Calculated properties

Formula  Symmetry  Functional  Finite-temperature volume V at 300 K (r²SCAN+U, vibrations included) [Å3/atom]  experiment
Ca8PbCu7F32  Cmmm  r2SCAN+U, at 300 K with vibrations  13.17  -
Ti2VO5  C2/c  r2SCAN+U, at 300 K with vibrations  10.79  -
Li3VO4  P-43m  r2SCAN+U, at 300 K with vibrations  10.69  Li3VO4 (Pmn21): volume = 10.65 Å³/atom (diffraction)
PbNiO3  R3c  r2SCAN+U, at 300 K with vibrations  11.97  -
CaNiMnO4  Pmc2_1  r2SCAN+U, at 300 K with vibrations  10.25  -